Computed values

Q: What does PW91 give for Rh2Al5 (P63/mmc)?
A: The average DOS within approximately ±0.4 eV of the Fermi level is 0.173 states/eV per atom.

Task: estimate the PBE+U+D3 result for As1 Cu1 Te1 (#62).
Answer: average DOS within approximately ±0.4 eV of the Fermi level 0.192 states/eV per atom

Task: estimate the GGA-PBE result for As3 Ga6 N1 P1 Sb1 (#8).
Answer: average DOS within approximately ±0.4 eV of the Fermi level 0.088 states/eV per atom

Task: estimate the GGA-PBE result for C1 Ni2 S2 Te1 (#4) (+1% biaxial strain in the (001) plane).
Answer: average DOS within approximately ±0.4 eV of the Fermi level 0.557 states/eV per atom, energy relative to the unstrained structure 1.299 meV atom⁻¹ and average in-plane normal stress (+ tensile, − compressive) 1.394 GPa

Q: What does r²SCAN give for Nb1 O4 Ti1 (#4)?
A: The average DOS within approximately ±0.4 eV of the Fermi level is 0.354 states/eV per atom, the spin polarisation of the electronic states near the Fermi level is 77.77 % and the largest atomic spin magnetic moment is 0.494 Bohr magnetons.

Task: estimate the GGA-PBEsol result for Ge4 Ir5 Ni3 (#25) (at 2 GPa).
Answer: average DOS within approximately ±0.4 eV of the Fermi level 0.574 states/eV per atom

Task: estimate the r²SCAN result for Co1 Rh1 (#123) (remark: doubtful: a missing or small moment may come from starting with too little spin, or none).
Answer: average DOS within approximately ±0.4 eV of the Fermi level 1.650 states/eV per atom

Task: estimate the PW91 result for O8 Ti1 V2 Zr1 (#44).
Answer: average DOS within approximately ±0.4 eV of the Fermi level 0.350 states/eV per atom, spin polarisation of the electronic states near the Fermi level 79.02 % and largest atomic spin magnetic moment 0.957 Bohr magnetons

Q: What does revPBE+D3 give for Ga5SbAs6 (Pmm2) (on the lattice of Ga5AlAs6)?
A: The average DOS within approximately ±0.4 eV of the Fermi level is 0.220 states/eV per atom.

Q: What does r²SCAN give for Mo1 N6 V5 (#187)?
A: The average DOS within approximately ±0.4 eV of the Fermi level is 0.221 states/eV per atom.

Q: What does r²SCAN give for Li1 Mn2 O4 (#74) (remark: not the ground state)?
A: The average DOS within approximately ±0.4 eV of the Fermi level is 0.210 states/eV per atom, the spin polarisation of the electronic states near the Fermi level is 98.89 % and the largest atomic spin magnetic moment is 3.010 Bohr magnetons.

Task: estimate the GGA-PBE result for Co2 Ni1 Ru1 Si8 (#8) (+2% uniaxial strain along [001]).
Answer: average DOS within approximately ±0.4 eV of the Fermi level 0.358 states/eV per atom

Task: estimate the GGA-PBE result for Co6 Ir1 (#164).
Answer: average DOS within approximately ±0.4 eV of the Fermi level 1.052 states/eV per atom, spin polarisation of the electronic states near the Fermi level -29.32 % and largest atomic spin magnetic moment 1.690 Bohr magnetons

Q: What does GGA-PBEsol give for Al (Fmmm)?
A: The average DOS within approximately ±0.4 eV of the Fermi level is 0.390 states/eV per atom, the polarization-averaged intraband plasma energy is 9.712 eV and the mean ρ_0 × λ over crystal directions is 6.947 10⁻¹⁶ Ω m².
Measurements on Al (Fm-3m) find a plasma energy of 12.5 eV (Drude fit to optical data) and a product of resistivity and mean free path of 7.6 10⁻¹⁶ Ω m² (single crystal, by Fuchs' model, residual resistivity against thickness).

Task: estimate the LAK result for Ag2CuSn (P3m1) (remark: doubtful).
Answer: average DOS within approximately ±0.4 eV of the Fermi level 0.344 states/eV per atom

Task: estimate the GGA-PBEsol result for Ag12 Sb1 Sn3 (#25) (-4.5% uniaxial strain along [100]).
Answer: average DOS within approximately ±0.4 eV of the Fermi level 0.250 states/eV per atom, energy relative to the unstrained structure 11.74 meV atom⁻¹ and uniaxial stress (tension positive) -4.536 GPa